First-principles data

Calculations on HfTa2Nb2C5 (R-3m) (-1.5% biaxial strain in the (0001) plane) with WC yield a D(E) averaged from about 0.2 eV below to about 0.2 eV above EF of 0.283 states/eV per atom.
With LDA (VWN), we obtain for β-silicon carbide (+3% [110] uniaxial strain, lateral dimensions fixed) an effective mass of electrons of 0.30 mₑ. Measurements on unstrained SiC (3C, F-43m) find an electron mass of 0.32 m_e (conductivity).
With GGA-PBE, we obtain for AgIn2 (P6/mmm) a Fermi velocity averaged over the Fermi surface of 11.29 10⁵ m/s.
Calculations on hexagonal Ag3 Ge1 La3 Si2 (P-6, no. 174) with r2SCAN meta-GGA yield a unit cell dimension a of 7.385 angstrom, a unit-cell parameter c of 4.396 angstrom, a crystal density of 6.951 g/cm^3, an average nearest-neighbor distance of 2.910 angstrom, a shortest Si–neighbor distance in the first coordination shell of 2.822 angstrom and a longest center-to-vertex distance in the Si coordination polyhedron of 3.125 angstrom.
With DFT-LDA, we obtain for orthorhombic B3 N2 P1 (Imm2, no. 44) (uniaxially strained by -1.6% along [100]) a mean atomic volume of 7.4 Å³ per atom.
With GGA-PBEsol, we obtain for zinc-blende CdSe (F-43m) a Poisson's ratio (Voigt–Reuss–Hill average) of 0.366, a longitudinal sound velocity vl (polycrystalline) of 3.593 km s⁻¹, an isotropic aggregate VS of 1.651 km s⁻¹ and a Debye temperature from elastic constants of 181.9 K. Measurements on CdSe (P63mc) find a Poisson's ratio of 0.38 (polycrystal, 295 K, from pulse-echo speeds of sound), a longitudinal speed of sound of 3.68 km/s (polycrystal, 295 K, ultrasonic pulse-echo), a transverse speed of sound of 1.59 km/s and a Debye temperature of 181 K.
Calculations on cubic Ru1 Si2 (Fm-3m, no. 225) with PET-OMAD-S (machine-learned potential) (remark: doubtful: the cell is unstable against strain in DFT) yield a bulk modulus of 171 GPa.
With GLLB-SC, we obtain for triclinic Li3 O12 Ta1 Te4 (P1, no. 1) (-2.25% biaxial strain parallel to (001), zero out-of-plane strain) a hole conductivity effective mass (directional harmonic mean) of 2.293 mₑ.
With GGA-PBE, we obtain for cubic ordered Ge2.5Sn0.5N4 (F-43m, no. 216) a ΔHf of 0.13 eV atom⁻¹.
Calculations on monoclinic Mg1 N8 Si2 Sn2 Zn3 (C2, no. 5) (uniaxially strained by +2.4% along [100]) with GGA-PBE yield a longest center-to-vertex distance in the Sn coordination polyhedron of 2.092 angstrom and a mean strain normal to the load axis of -0.686 %.
Calculations on trigonal S1 Se1 Zr1 (P3m1, no. 156) (uniaxially strained by +1.2% along [11-20]) with optB88-vdW (remark: without LO-TO splitting) yield a highest-frequency Γ mode without LO–TO splitting of 303 cm-1.
Calculations on violarite (FeNi2S4) (Fd-3m, no. 227) (biaxial ε∥ = +0.75%, (111) plane) with DFT-LDA yield a theoretical Eg of 0.00 eV.